Calculated properties

According to rev-vdW-DF2, La3Te4 [I-43d] has a lattice constant a of 9.623 Å. Experiment gives it a = 9.619 Å (diffraction). At the DFT (PBE) level, M'-type yttrium tantalate shows a lattice constant a of 5.147 Å, a lattice constant b of 5.537 Å, a lattice constant c of 5.335 Å and a cell angle β of 96.47 degrees. In experiments on YTaO4 (P2/c), a = 5.109, c = 5.296 Å (powder, synchrotron X-ray diffraction, on the paper's own axes). According to HSE06+D3, Rb₂AgVS₄ [Fddd] has a lattice constant a of 5.753 Å, a lattice constant b of 13.042 Å and a lattice constant c of 22.382 Å. Experiment gives Rb2AgVS4 (Fddd) a = 5.82, b = 13.359, c = 23.184 Å (diffraction, on the paper's own axes). According to r2SCAN+rVV10 with independent particles and r2SCAN+rVV10's gap, at 589 nm, α-CsCl [Pm-3m] (on the r2SCAN+rVV10 structure) has a refractive index of 1.75 and a birefringence of 0.000. Experimentally, CsCl (Pm-3m) has a refractive index of 1.64 (at 589.3 nm).